First-principles data

DFT (LDA) gives BeZnSeTe (R3m) (-2% biaxial strain in the (0001) plane) a volume per atom of 20.8 A^3/atom.
DFT (r2SCAN) predicts that trigonal InAgAu2 (No. 156) has a volume per atom of 18.9 A^3/atom.
HSE06@PBE predicts that trigonal GaBP2 (No. 156) (ε_biax = +3% in the (0001) plane) has a theoretical E_g of 1.31 eV.
DFT (LDA) gives cubic AgNi2Ge (No. 225) a density of states N(E) averaged over approximately E_F ± 0.2 eV of 0.580 states/eV per atom and a Fermi velocity averaged over the Fermi surface of 5.659 10⁵ m/s.
DFT (PBEsol) predicts that trigonal AlB2N2P (No. 156) (ε_biax = -3% in the (0001) plane) has a bulk modulus K of 223 GPa.
GW (G0W0@PBEsol) predicts that antifluorite K2Te (ε_biax = -1% in the (001) plane) has a theoretical E_g of 3.68 eV.
WC gives rock-salt LiCl (Fm-3m) a theoretical E_g^dir of 6.355 eV. Experimentally, it has a band gap of 9.5 eV (rock-salt, approximate).
HSE06@PBE predicts that cubic perovskite CsGeBr3 has a theoretical E_g of 0.78 eV.
DFT (PBE) gives 4H hexagonal Ag (ε_biax = -1.5% in the (0001) plane) (remark: doubtful) an E(ε) − E(0) of 4.180 meV per atom.
PBE+D3(BJ) gives beta-ZrNCl (at 3 gigapascals) a volume per atom of 16.3 A^3/atom. Measurements on ZrNCl (R-3m) at ambient pressure find a volume of 17.29 Å³/atom (diffraction).
AM05 predicts that half-Heusler HfPtGe (F-43m) (+0.8% uniaxial strain along [001]) has a hole effective mass m_h* harmonically averaged over directions of 0.321 m₀.
DFT (LDA) predicts that beta-cristobalite SiO2 (No. 122) (at 4 gigapascals) (remark: doubtful) has a hole effective mass m_h* harmonically averaged over directions of 5.527 m₀.